At the LDA level, ZrSe2 (space group R-3m) shows a calculated VBM–CBM gap of 0.16 eV. Measurements on ZrSe2 (1T, P-3m1) find a band gap of 1.2 eV.
At the rigid-ion Morse (force field) level, Sr2SnO4 (space group Cmce) (-3% biaxial strain in the (100) plane) (remark: doubtful) shows a strain-induced change in total energy of 19.70 meV per atom and a mean biaxial stress (tension positive) of -7.368 GPa.
According to TM, Nb5Mo (space group Cmmm) (-3.6% uniaxial strain along [010]) has a V/N of 17.3 Å^3/atom.
At the HSE06 level, ZrAlN2 (space group I41/amd) shows a V/N of 10.4 Å^3/atom.
At the HSE06 level, CaScTiPt2 (space group I-4m2) shows a density of states within about 0.2 eV of the Fermi energy of 0.700 states/eV per atom, a polycrystalline shear modulus in the Voigt-Reuss-Hill approximation of 26.98 GPa, a Young's modulus E in the Hill approximation of 74.64 GPa, a single-crystal elastic constant C11 of 127.2 GPa, a single-crystal elastic constant C12 of 100.4 GPa and a single-crystal elastic constant C13 of 89.37 GPa.
At the SCAN level, CsScSe2 (space group R3m) shows a calculated min. direct gap of 2.258 eV.
According to AM05, Al4SeS5 (space group P1) has a CBM effective mass of 0.30 m₀.
According to r2SCAN, TaTiN2 (space group P31m) has a density of states within about 0.4 eV of the Fermi energy of 0.372 states/eV per atom.
At the PBEsol level, Ag2Te2Se (space group C2/m) (remark: without LO-TO splitting) shows a highest phonon wavenumber at q = 0 (without LO–TO splitting) of 169 cm^-1.
According to PBEsol, CaIrGaAl (space group R3m) has a room-temperature resistivity of 21.3 μΩ cm.
At the r²SCAN+rVV10 level, Hg4MgSe4Te (space group Imm2) shows a formation energy per atom of -0.41 eV/atom.
At the r2SCAN level, PbGaAlO4 (space group P4/nbm) shows a calculated VBM–CBM gap of 2.86 eV.
According to HSE06, Ti4MoIr3 (space group I4/mmm) has a calculated VBM–CBM gap of 0.00 eV.
At the PBEsol level, BeZnTe2 (space group P-4m2) shows a total (electronic + ionic) dielectric constant of 10.1.
According to r2SCAN, Ba3Ti2S6 (space group I4/mmm) (+1% biaxial strain in the (001) plane) has a net spin moment of 0.15 μB per atom.
At the PBEsol level, LuInOS (space group Cmme) shows a formation energy per atom of -1.82 eV/atom.
According to MACE-MPA-0 (machine-learned potential), HfZrMn2Fe2P4 (space group C222) has a polycrystalline shear wave velocity of 3.212 km/s and a ΘD (elastic) of 456.3 K.
At the LDA level, Au2InGaSe4 (space group I-42m) shows a V/N of 25.0 Å^3/atom.
At the PET-MAD-S 1.6+D3(BJ) (machine-learned potential) level, Ba2Ag5BiSe3S3 (space group Cm) shows a formation energy per atom of -0.90 eV/atom.
According to MS-B86bl, Ga2S3 (space group R-3) has a V/N of 19.2 Å^3/atom. Experiment gives Ga2S3 (Cc) a volume of 21.34 Å³/atom (294 K, diffraction).
According to HSEsol, Y4SnN2S (space group P-6m2) has a V/N of 18.7 Å^3/atom.
According to DD-RSH-CAM, BaAuBSe3 (space group C2/m) (at 6 GPa) has a calculated min. direct gap of 1.400 eV.
According to r2SCAN, Li2HfBr2I4 (space group C2/m) (remark: without LO-TO splitting) has a highest phonon wavenumber at q = 0 (without LO–TO splitting) of 279 cm^-1.
At the mBEEF level, BaMgO2 (space group P3121) shows a V/N of 17.0 Å^3/atom.